AgInGeSe4 (I-4); HSE06; theoretical electronic band gap 1.91 eV [lab value: AgInGeSe4 (tetragonal): band gap 1.58 eV]
CaRhBi(101) slab (Pnma); r2SCAN+rVV10; work function φ 3.22 eV
YThCo4B4(001) slab (P4/mmm), spin polarisation off; r2SCAN; work function φ 2.05 eV
GeSb2Te4 (R3m); HSE06; theoretical smallest direct gap 0.45 eV
Cd4ZnS5 (Cmc21); r2SCAN, for one domain at 0 K; absolute c-axis piezoelectric strain coefficient d33 8.1 pC/N
ilmenite-type MgGeO3 (R-3), temperature: 300; Boltzmann equation in the hybrid HSE06; HSE06-BTE ⟨κl⟩ at 300 K 16.33 W/m·K; min. principal κL (300 K, BTE, HSE06) 13.96 W/m·K; ratio of κL along the most conductive direction to that along the least conductive at 300 K (Boltzmann transport, HSE06) 1.25; phonon ⟨Γ/ω⟩ at 300 K (HSE06, BTE) 1.21 %; relative weight of the Wigner coherence term in κ_lat at 300 K (BTE with the HSE06 hybrid functional) 2.30 %
Ta2N(11-22) slab (P-31m); r2SCAN; surface energy σ 2.98 J m⁻²
RuAl2 (I4/mmm); r2SCAN; mass per unit volume 6.27 g/cm3; decomposition energy (negative if stable) 20 meV atom⁻¹; cohesion energy 5.25 eV atom⁻¹; DOS at EF 0.03 per eV per atom [lab value: RuAl2 (Fddd): density 6.206 g/cm³ (X-ray)]
Ag3ZnIn (P2_1/m); r2SCAN; E_form -0.03 eV atom⁻¹
Cd3Zr2O7 (Cmc2_1); HSE06; theoretical smallest direct gap 3.60 eV; theoretical band gap in the presence of spin-orbit coupling 3.59 eV
AuScS2 (R-3m); r2SCAN; E_form -1.40 eV atom⁻¹
TlScS2 (P6_3/mmc); HSE06; theoretical smallest direct gap 2.65 eV; theoretical band gap in the presence of spin-orbit coupling 1.24 eV [lab value: band gap 1.51 eV (optical)]